First-principles data

At the TPSSh level, Ge substituting for Si in Ba3SiO (Imma) (1 in 6) shows a calculated widest gap near the Fermi level of 0.328 eV and a calculated gap between filled and empty levels of 0.328 eV. In experiments on undoped Ba3SiO (orthorhombic inverse perovskite, Pnma), the band gap is 0.62 eV (ceramic, 300 K, diffuse reflectance).
At the HSE06 level, Ti2LaKO6 (No. 44) shows a calculated widest gap near the Fermi level of 3.485 eV and a calculated gap between filled and empty levels of 3.485 eV.